First-principles data

When cubic Ac₂ZnSn in Fm3̄m is calculated with GGA-PBEsol, the formation energy is -0.45 eV/atom.

When rhombohedral LaBiFe₂O₆ in R3 (-1.6% biaxial strain in the (0001) plane) is calculated with r2SCAN meta-GGA, the magnetic moment per atom is 1.00 Bohr magnetons per atom.

We ran r2SCAN meta-GGA on triclinic ordered Sn₀.₁₂₅Si₀.₃₇₅Ge₀.₅ in P1 (Cm order with 42% unlike pairs) and found that its length of lattice vector a is 4.002 Å, its b is 6.934 Å, its lattice parameter c is 7.726 Å, its density ρ is 4.460 g/cm^3 and its average nearest-neighbour interatomic distance is 2.426 Å.

When orthorhombic ordered CdS₀.₇₅Se₀.₂₅ in Amm2 (+1.5% uniaxial strain along [010]) is calculated with GGA-PBE, the calculated energy gap is 0.77 eV.

When cubic ScN (+3.38% shear strain between [110] and [001]) is calculated with DFT-LDA, the lowest zone-center optical phonon frequency (negative if imaginary) is 303.3 1/cm.

When trigonal PbSiP₂ in P3m1 is calculated with PBE+D3(BJ), the length of lattice vector a is 3.722 Å, the lattice parameter c is 8.464 Å, the density ρ is 4.860 g/cm^3, the average nearest-neighbour interatomic distance is 2.350 Å, the shortest P nearest-neighbour distance is 2.212 Å and the first-shell P bond distance (max.) is 2.346 Å.

We ran r2SCAN meta-GGA on YB6 in Pm-3m (+2.25% biaxial strain in the (111) plane) and found that its length of lattice vector a is 4.117 Å, its density ρ is 3.664 g/cm^3, its average nearest-neighbour interatomic distance is 1.823 Å, its shortest Y nearest-neighbour distance is 2.919 Å, its first-shell Y bond distance (max.) is 3.069 Å and its (111) out-of-plane strain is -2.591 %. When unstrained YB6 (CaB6 type, Pm-3m) is measured, a = 4.08 Å. When unstrained YB6 (cubic, Pm-3m) is measured, the density is 3.72 g/cm³.

We ran GGA-PBEsol on AuGaAl in F-43m (remark: without LO-TO splitting) and found that its maximum zone-center phonon frequency (no LO-TO splitting) is 235 1/cm.

We ran vdW-DF-C09 on trigonal TiReS₃Te in P3m1 (remark: doubtful: it includes the strain energy of another functional's geometry) and found that its formation energy is -0.83 eV/atom.

When rhombohedral ordered Cd₀.₅Zn₀.₅Se in R3m (+1.5% biaxial strain in the (0001) plane) is calculated with Stillinger-Weber (force field) (remark: without LO-TO splitting), the maximum zone-center phonon frequency (no LO-TO splitting) is 312 1/cm.

We ran GGA-PBE on monoclinic ordered FeGe₀.₅Si₀.₅ in P2₁ and found that its shortest Fe nearest-neighbour distance is 2.299 Å and its first-shell Fe bond distance (max.) is 2.846 Å.

When tetragonal Bi₂RuTiO₆ in P4/mmm is calculated with GGA-PBE, the calculated energy gap is 0.00 eV.

When Mg2ScAl3O8 in R-3m is calculated with GGA-PBEsol (remark: doubtful), the hole conductivity effective mass (directional harmonic mean) is 1.808 m0.

When In3AlN4 in P3m1 is calculated with RPBE, the volume is 15.2 Å³ per atom.

We ran GGA-PBE on orthorhombic LiNbSO in Pmm2 and found that its volume is 15.4 Å³ per atom.

When monoclinic Ta₅VN₃ in Cm is calculated with GGA-PBE, the volume is 13.1 Å³ per atom.

When Cu2S in Pn-3m is calculated with PBE+U, the G_Hill is 3.32 GPa, the Hill Young's modulus E_H is 9.78 GPa, the elastic stiffness c11 is 56.95 GPa, the elastic stiffness c12 is 53.85 GPa and the elastic stiffness c44 is 5.51 GPa.

When Pb4S2SeTe in Cmmm (+2% uniaxial strain along [010]) is calculated with GGA-PBEsol, the energy difference ΔE with respect to the unstrained lattice is 4.316 meV atom⁻¹ and the tension-positive uniaxial stress is 2.378 GPa.

When tetragonal BaHfZn₂ in P4/mmm (-2% uniaxial strain along [110]) is calculated with GGA-PBE, the volume is 24.1 Å³ per atom.

We ran r2SCAN meta-GGA on CsCl-type PdLi (+2% biaxial strain in the (001) plane) and found that its lowest zone-center optical phonon frequency (negative if imaginary) is 360.7 1/cm.

When cubic SiTi in Fm3̄m (-1% biaxial strain in the (001) plane) is calculated with GGA-PBEsol, the volume is 15.8 Å³ per atom.

When GeScSbS4 in I-4m2 is calculated with PET-MAD-S 1.6 (machine-learned potential), the lowest zone-center optical phonon frequency (negative if imaginary) is -181.9 1/cm.

We ran SevenNet-0 (machine-learned potential) on monoclinic ordered ScTa₀.₅Nb₀.₅O₄ in P2 and found that its B_0 is 165 GPa.

We ran B3LYP on monoclinic ordered Hf₀.₅Ti₀.₅O₂ in C2 (-2% biaxial strain in the (001) plane) and found that its calculated energy gap is 4.24 eV. When Hf0.5Ti0.5O2 (orthorhombic, Pbcn) is measured, the optical gap is 3.42 eV (film, annealed, indirect allowed transition, XPS Hf:Ti 0.38:0.62, optical absorption).

We ran rev-vdW-DF2 on hexagonal FeTaS₄ in P6̄m2 (at 0.5 GPa) and found that its density of states within about 0.2 eV of the Fermi energy is 0.654 states/eV per atom, its spin polarization around the Fermi energy is -15.09 % and its maximum local spin moment is 1.451 μ_B.

When wurtzite AlN in P63mc (+2.25% shear strain between [0001] and [1-100]) is calculated with DFT-LDA, the ε_∞ (isotropic average) is 4.476 and the long-wavelength index of refraction (isotropic average) is 2.116. As measured, unstrained AlN (P63mc) has an electronic permittivity of 4.6 and a refractive index of 2.2.

When monoclinic Si₂CO₆ in C2 (+2.4% uniaxial strain along [010]) is calculated with MACE-MPA-0 (machine-learned potential), the volume is 10.8 Å³ per atom.

We ran GGA-PBEsol on monoclinic ZrMo₅N₆ in C2/m and found that its formation energy is -0.79 eV/atom.

We ran SevenNet-0+D3(BJ) (machine-learned potential) on tetragonal CsPbBr₂Cl in P4/mmm and found that its volume is 40.0 Å³ per atom.

When D019 Fe₃Sn in P6₃/mmc (spins ferromagnetic) is calculated with GGA-PBE, the magnetic moment per atom is 1.72 Bohr magnetons per atom. Experiment gives Fe3Sn (P63/mmc) a net moment of 1.7 μB/atom (at 2 K, by SQUID magnetometry, on a single crystal).

When trigonal NbTa₂C₃ in P3̄m1 is calculated with rSCAN (remark: doubtful: it includes the strain energy of another functional's geometry), the formation energy is -0.75 eV/atom.

When hexagonal MnFeGe in P6₃/mmc is calculated with GGA-PBEsol, the formation energy is -0.12 eV/atom.